{"formula": "ScSb", "sg": "P63/mmc", "case": "at 1 GPa", "xc": "DFT (r2SCAN)", "dilatation ΔV/V [%]": -1.391}
{"formula": "SrNiZnGa", "sg": "R3m, #160", "xc": "DFT-PBEsol", "bulk elastic modulus [GPa]": 60}
{"formula": "CdHg4STe4", "sg": "Imm2", "xc": "PBEsol+D3(BJ)", "ΔE_f [eV atom⁻¹]": -0.10}
{"formula": "BaAuSn", "sg": "P63/mmc", "case": "+1.5% biaxial strain in the (11-20) plane, other dimensions held", "xc": "DFT (r2SCAN)", "electronic DOS in a window of about ±0.2 eV centered on the Fermi energy [states/eV per atom]": 0.982, "energy relative to the unstrained structure [meV per atom]": 4.127, "average in-plane stress (σ_xx + σ_yy)/2 (tensile > 0) [GPa]": 1.305}
{"formula": "AuLiCu2", "sg": "P4/mmm, #123", "xc": "LAK", "atomic volume [Å³ per atom]": 14.0}
{"formula": "scheelite ScVO4", "xc": "r2SCAN+D3(BJ)-ATM", "calculated minimum direct energy gap [eV]": 2.774, "lab value": "ScVO4 (I41/amd): optical gap = 3.49 eV (77 K, lowest band of the luminescence excitation spectrum)"}
{"formula": "FrAlS2", "sg": "C2/c, #15", "xc": "DFT (r2SCAN)", "ΔE_f [eV atom⁻¹]": -1.55}
{"formula": "fluorite-type SrCl2", "xc": "BEEF-vdW", "calculated minimum direct energy gap [eV]": 5.630, "lab value": "band gap = 7.5 eV (Cl K and L2)"}
{"formula": "sellaite (MgF2)", "case": "+4.5% [001]/[110] shear strain", "xc": "HSE06@PBE", "calculated energy band gap [eV]": 9.31, "lab value": "unstrained MgF2 (P42/mnm): optical gap = 11.8 eV (single crystal)"}
{"formula": "SnHg3S4", "sg": "P-43m, #215", "xc": "rSCAN", "harmonic mean of the directional hole effective masses [m_e]": 0.906}
{"formula": "Rb4HgP2", "sg": "R-3m, #166", "xc": "DFT-PBEsol", "remark": "doubtful", "orientationally averaged electronic relative permittivity ε_r,∞": 5.057, "lattice thermal conductivity at 300 K, averaged over x, y and z [W/m·K]": 0.858, "300 K lattice thermal conductivity (LTC) transverse to the c axis [W/m·K]": 0.874, "c-axis κ_lat at 300 K [W/m·K]": 0.826, "lattice thermal conductivity (κ_xx + κ_yy + κ_zz)/3 at 300 K with one isotope per element [W/m·K]": 0.860, "n_avg (long-wavelength limit, mean over directions)": 2.249}
{"formula": "NbTi3Si2Ge2", "sg": "Pmmm, #47", "xc": "DFT-PBEsol", "bulk elastic modulus [GPa]": 141}
{"formula": "SrBaNI", "sg": "P-3m1, #164", "xc": "MS2", "calculated energy band gap [eV]": 1.13}
{"formula": "In4N3As", "sg": "P3m1, #156", "case": "ε_[0001] = -2.4%, uniaxial", "xc": "SOGGA", "lowest ω_opt(Γ) (< 0 if imaginary) [cm^-1]": 28.86}
{"formula": "SbSO3F", "sg": "P2_1/m, #11", "xc": "DFT (r2SCAN)", "ΔE_f [eV atom⁻¹]": -1.54}
{"formula": "PdSnSb2", "sg": "Cmmm, #65", "xc": "DFT-PBEsol", "remark": "without LO-TO splitting", "highest optical phonon frequency at Γ [cm^-1]": 188}
{"formula": "Cs4Cu4Te3Se", "sg": "Cm, #8", "case": "ε = -4.5% along [100], all other strain components zero", "xc": "hybrid DFT (HSE06)", "calculated minimum direct energy gap [eV]": 2.524}
{"formula": "Mg2Ga2Se3Te2", "sg": "P-3m1, #164", "xc": "r2SCAN+D3(BJ)", "harmonic mean of the directional hole effective masses [m_e]": 0.457}
{"formula": "In2Au4AsBi", "sg": "I4/mmm, #139", "xc": "DFT (r2SCAN)", "remark": "doubtful", "electronic DOS in a window of about ±0.2 eV centered on the Fermi energy [states/eV per atom]": 0.457}
{"formula": "AuAlS2", "sg": "P4_2/m, #84", "xc": "PBEsol+D3(BJ)", "atomic volume [Å³ per atom]": 22.5}
{"formula": "RhAl", "sg": "P213", "xc": "DFT (r2SCAN)", "atomic volume [Å³ per atom]": 13.7}
{"formula": "Cd2Hg4Se3S3", "sg": "P1, #1", "xc": "r2SCAN+D4", "calculated energy band gap [eV]": 0.19}
{"formula": "CaInFeF6", "sg": "P3m1", "xc": "DFT (r2SCAN)", "atomic volume [Å³ per atom]": 14.0}
{"formula": "Cs3PS3", "sg": "R3m", "case": "-1.5% uniaxial strain along [1-100]", "xc": "MACE-MPA-0 (machine-learned potential)", "energy relative to the unstrained structure [meV per atom]": 0.295, "σ (uniaxial, tension positive) [GPa]": -0.186}
{"formula": "In5SnSb3Te", "sg": "P1, #1", "case": "ε_[010] = -1.2%, uniaxial", "xc": "PET-OMat-S (machine-learned potential)", "remark": "without LO-TO splitting", "highest optical phonon frequency at Γ [cm^-1]": 175}
{"formula": "In3Ga3SeS2Te3", "sg": "P1, #1", "xc": "MACE-MPA-0+D3(BJ) (machine-learned potential)", "ΔE_f [eV atom⁻¹]": -0.38}
{"formula": "SrCdC2N4", "sg": "Cmcm, #63", "xc": "DFT (r2SCAN)", "atomic volume [Å³ per atom]": 16.1}
{"formula": "ZnIn2ZrN4", "sg": "I-4, #82", "xc": "PBEsol0", "elastic tensor component C33 [GPa]": 191.7, "elastic tensor component C44 [GPa]": 79.45, "ν_H": 0.346, "polycrystalline longitudinal sound velocity [km s⁻¹]": 5.965, "isotropic aggregate V_S [km s⁻¹]": 2.892, "Debye temperature from elastic constants [K]": 399.4}
{"formula": "AlB2N3", "sg": "Cmc2_1, #36", "xc": "hybrid DFT (HSE06)", "calculated energy band gap [eV]": 5.77}
{"formula": "VSe", "sg": "Pnma, #62", "xc": "DFT (LDA)", "atomic volume [Å³ per atom]": 14.9, "lab value": "VSe (P63/mmc): volume = 16.59 Å³/atom (diffraction)"}
{"formula": "FePtCu2", "sg": "P4mm, #99", "case": "same cell size and shape as FeNiCu2", "xc": "DFT (LDA)", "electronic DOS in a window of about ±0.2 eV centered on the Fermi energy [states/eV per atom]": 0.666, "⟨v_F⟩ [10⁵ m/s]": 4.335, "near-E_F spin polarization [%]": -25.42, "maximum spin magnetic moment on a single atom [Bohr magnetons]": 2.279}
{"formula": "MgGeAs2", "sg": "I-42d, #122", "xc": "DFT (r2SCAN)", "unit-cell parameter a [Å]": 5.962, "lattice parameter c [Å]": 11.10, "ρ [g/cm3]": 4.154, "average nearest-neighbor distance [Å]": 2.482}